Calculated properties

* rock-salt silver monobromide: DFT (r2SCAN) volume 24.2 Å³/atom; vs experiment: volume = 24.04 Å³/atom (diffraction)
* Pb5Ge3O11 (PGO) (space group P3): r2SCANh energy of formation -1.56 eV/atom
* MnWO4 (manganese tungsten oxide) (space group P2/c), r2SCAN+U relaxed structure: G0W0 from r2SCAN with spin-orbit coupling computed band gap 3.12 eV
* NaO6ScSe2 (space group Pnma): SCAN computed band gap 4.27 eV; vs experiment: optical gap = 5.5 eV (298 K, UV-vis diffuse reflectance)